Task: estimate the vdW-DF-C09 result for In$_3$GaSbBi$_3$ (#25) (uniaxially strained by +0.5% along [100]) (remark: doubtful).
Answer: D(E) averaged from about 0.2 eV below to about 0.2 eV above E$_F$ 0.317 states/eV per atom

Q: What does GGA-PBE give for Sr$_2$AlTaO$_6$ (#123) (at 4 GPa)?
A: The theoretical minimum direct band gap is 1.645 eV.

Task: estimate the r²SCAN+rVV10 result for TaWN$_2$ (#8) ((001) biaxial strain, ε = +1.6%).
Answer: theoretical band gap 0.0 eV

Q: What does MACE-MPA-0 (machine-learned potential) give for BeCdZnS3 (P3m1) (remark: without LO-TO splitting)?
A: The maximum zone-center phonon frequency (no LO-TO splitting) is 533 1/cm.

Q: What does r²SCAN+D3(BJ) give for Al$_4$Se$_3$S (#156)?
A: The cell volume per atom is 24 Å³/atom.

Task: estimate the r2SCAN meta-GGA result for Cs$_2$PdCl$_4$ (#123) (remark: without LO-TO splitting).
Answer: maximum zone-center phonon frequency (no LO-TO splitting) 313 1/cm

Q: What does GGA-PBEsol give for MgLa$_2$BiO$_6$ (#148) (at 12 GPa)?
A: The cell volume per atom is 13 Å³/atom.

Task: estimate the GW (G0W0 from LDA) result for NaFeN (#186) ((10$\bar{1}$0) biaxial strain, ε = -1%).
Answer: theoretical minimum direct band gap 0.692 eV

Q: What does GGA-PBE give for Zr$_2$TaNb$_2$N$_5$ (#44) (uniaxially strained by +3% along [100]) (remark: doubtful)?
A: The strain-induced change in total energy is 9.430 meV/atom.

Q: What does GGA-PBEsol give for Ta$_2$Si (#140) ((001) biaxial strain, ε = +0.5%)?
A: The D(E) averaged from about 0.2 eV below to about 0.2 eV above E$_F$ is 0.559 states/eV per atom, the strain-induced change in total energy is 0.908 meV/atom and the mean in-plane stress σ$_∥$ (positive = tensile) is 2.049 GPa.

Task: estimate the GGA-PBE result for Zr$_3$Ag$_4$Ge$_2$ (#189) (ε$_{biax}$ = -3% in the (0001) plane, all other strains zero).
Answer: D(E) averaged from about 0.2 eV below to about 0.2 eV above E$_F$ 0.415 states/eV per atom, strain-induced change in total energy 27.89 meV/atom and mean in-plane stress σ$_∥$ (positive = tensile) -8.429 GPa

Task: estimate the WC result for Sr3ZrTi2O9 (P-3m1).
Answer: m$_h$* (harmonic average over directions) 1.155 m₀, G$_{VRH}$ 109.6 GPa, Hill-averaged Young's modulus 272.7 GPa, C11 321.1 GPa and C12 105.1 GPa

Task: estimate the GGA-PBEsol result for Sc$_4$CN$_3$ (#221).
Answer: ΔE$_f$ -1.6 eV per atom

Task: estimate the HSE03 result for α-quartz SiO$_2$ (#154) ((11$\bar{2}$0) biaxial strain, ε = -0.75%).
Answer: theoretical minimum direct band gap 7.774 eV
As measured, unstrained SiO2 (P42/mnm) has an optical gap of 8.75 eV (single crystal, 290 K, optical absorption threshold).

Q: What does PBEsol+D3 give for Ga8SnGeO16 (P-1)?
A: The theoretical band gap is 2.1 eV.

Task: estimate the GGA-PBEsol result for PbCdS$_2$O$_6$ (#6) (uniaxially strained by +3% along [001]).
Answer: strain-induced change in total energy 1.092 meV/atom and uniaxial tensile stress (negative in compression) 1.000 GPa

Q: What does revPBE give for Ta$_2$Nb$_3$CN$_4$ (#38)?
A: The D(E) averaged from about 0.2 eV below to about 0.2 eV above E$_F$ is 0.330 states/eV per atom.

Task: estimate the r2SCAN meta-GGA result for Al$_3$As$_2$Sb (#156).
Answer: C13 33.54 GPa, C33 138.1 GPa, C44 34.93 GPa, Poisson's ratio (Voigt–Reuss–Hill average) 0.253, Vickers hardness (empirical model) 5.996 GPa and aggregate compressional wave velocity V$_P$ 5.545 km/s

Task: estimate the r2SCAN meta-GGA result for δ-TaN.
Answer: mass per unit volume 15.16 g/cc, mean distance to the closest neighbouring atom 2.202 angstrom, a-axis length 4.404 angstrom and average Ta-site bond length (6 nearest neighbors) 2.202 angstrom
Experiment gives it a density of 15.6 g/cm³ (δ, fcc) and a = 4.336 Å (δ, fcc).

Q: What does rev-vdW-DF2 give for WReTe4 (Cm)?
A: The D(E) averaged from about 0.2 eV below to about 0.2 eV above E$_F$ is 0.371 states/eV per atom.

Task: estimate the GGA-PBE result for KI (P63/mmc) (at 1 GPa).
Answer: cell volume per atom 43 Å³/atom
Measurements on KI (Fm-3m) at ambient pressure find a volume of 43.78 Å³/atom (diffraction).

Task: estimate the AM05 result for Ti$_2$TaMoSi$_4$ (#25) (remark: doubtful: it includes the strain energy of another functional's geometry).
Answer: ΔE$_f$ -0.5 eV per atom

Q: What does DFT-LDA give for MgSnO$_3$ (#155)?
A: The cell volume per atom is 11 Å³/atom.

Q: What does GGA-PBE give for Ga$_3$Al$_2$As$_3$Sb$_2$ (#119) (uniaxially strained by +1.5% along [110])?
A: The strain-induced change in total energy is 1.162 meV/atom and the uniaxial tensile stress (negative in compression) is 0.994 GPa.